According to SCAN, a free-standing 2D crystal of InBr (space group Cmcm, no. 63) (1 layer) has a calculated smallest direct gap of 2.927 eV. Experiment gives bulk InBr (Cmcm) a smallest direct gap of 2.33 eV (2 K, polarised reflection). At the HSE06 hybrid DFT level, a free-standing 2D crystal of InGaSeTe (space group P3m1, no. 156) (3 layers) shows a calculated smallest direct gap of 1.200 eV. At the DFT (PBE) level, the (11-20) surface of InGaNAs (space group P3m1) (7.1 Å film) shows a calculated smallest direct gap of 0.580 eV. At the DFT (PBE) level, a TlIn2P3(11-20) slab (space group P3m1, no. 156) (6.3 Å film) shows a calculated smallest direct gap of 0.990 eV. At the rev-vdW-DF2 level, a SnSiC2(110) slab (space group I-42d, no. 122) (10.1 Å film) shows a calculated smallest direct gap of 0.605 eV. According to HSE06@PBE, a Sr2HfSiO6(110) slab (space group Fm-3m, no. 225) (8.2 Å film) has a calculated smallest direct gap of 2.772 eV. According to DFT (PBEsol), a β-HgS(110) slab (space group F-43m, no. 216) (4.2 Å film) has a calculated smallest direct gap of 1.219 eV. Experiment gives HgS (F-43m) an optical gap of 0.54 eV (film, absorption edge from transmission and reflection). At the DFT (PBEsol) level, a Sc5InN6(100) slab (space group C2/m, no. 12) (14.3 Å film) (remark: doubtful: the gap is so narrow that the bands may be crossed or inverted) shows a calculated smallest direct gap of 0.104 eV. According to DFT (PBE), a PbSnSSe(11-20) slab (space group R3m, no. 160) (8.4 Å film) has a calculated smallest direct gap of 1.060 eV. According to HSE06 hybrid DFT, BiSbSe3 (space group C2/m) (remark: doubtful: the step to a band edge, which was taken from another method's bands, may not hold here) has a calculated smallest direct gap of 0.521 eV. According to r2SCAN+rVV10, HfZr2TiSe8 (space group P2/m, no. 10) has a calculated smallest direct gap of 0.413 eV. According to HSE06@PBE, a PbGeO3(001) slab (space group C2/m, no. 12) (13.4 Å film) has a calculated smallest direct gap of 2.307 eV. At the SCAN level, a Ga2Al3As5(11-20) slab (space group Cm, no. 8) (4.0 Å film) shows a calculated smallest direct gap of 2.244 eV. At the DFT (PBEsol) level, a GeSiO4(001) slab (space group P-42_1m, no. 113) (16.7 Å film) shows a calculated smallest direct gap of 1.011 eV. According to r2SCAN+D3(BJ), BiSbSeTe2 (space group R3m) has a calculated smallest direct gap of 0.168 eV. According to r2SCAN meta-GGA, a CsLiS(11-20) slab (space group P6_3/mmc, no. 194) (4.3 Å film) has a calculated smallest direct gap of 2.560 eV. According to PBE+D3(BJ), a free-standing 2D crystal of Al2TeSe (space group R3m, no. 160) (2 layers) has a calculated smallest direct gap of 1.770 eV. According to DFT (PBE), an In3PSb2(010) slab (space group Imm2, no. 44) (6.7 Å film) has a calculated smallest direct gap of 0.676 eV. At the HSE06@PBE level, a Ca2NH(10-10) slab (space group P-3m1, no. 164) (15.0 Å film) shows a calculated smallest direct gap of 1.492 eV. According to DFT (PBEsol), a rock-salt SnSe(110) slab (space group Fm-3m, no. 225) (8.4 Å film) has a calculated smallest direct gap of 0.668 eV. As measured, bulk SnSe (orthorhombic (GeS-type, Pnma)) has a smallest direct gap of 1.07 eV (single crystal, 20 K, photoreflectance). According to HSEsol, an InAlAs2(11-20) slab (space group P3m1, no. 156) (6.2 Å film) has a calculated smallest direct gap of 1.918 eV. At the DFT-LDA level, a free-standing 2D crystal of beta-GaSe (1 layer) shows a calculated smallest direct gap of 1.995 eV. When bulk GaSe (P63/mmc) is measured, the smallest direct gap is 1.97 eV (powder, diffuse reflectance). According to HSE06@PBE, a double perovskite Cs2NaInCl6(110) slab (7.4 Å film) has a calculated smallest direct gap of 4.630 eV. Experiment gives bulk Cs2NaInCl6 (Fm-3m) an optical gap of 4.9 eV (powder, UV-vis absorption). At the DFT (PBEsol) level, a Cs2PtI6(111) slab (space group Fm-3m, no. 225) (13.0 Å film) shows a calculated smallest direct gap of 0.657 eV. In the lab, bulk Cs2PtI6 (Fm-3m) shows a band gap of 1.3 eV (powder, experimental gap).